Computed values

* IrGe [Pnma]: DFT-r2SCAN lattice constant a 5.565 Å, length of lattice vector b 3.583 Å, unit cell dimension c 6.280 Å; vs observed: a = 5.6, b = 3.494, c = 6.287 Å (295 K, powder X-ray diffraction, on the paper's own axes)
* Cd3As2 [I41/acd]: vdW-DF-cx lattice constant a 12.628 Å, unit cell dimension c 25.486 Å; vs observed: a = 12.67, c = 25.48 Å (α, body-centered tetragonal, single crystal, X-ray Weissenberg photographs)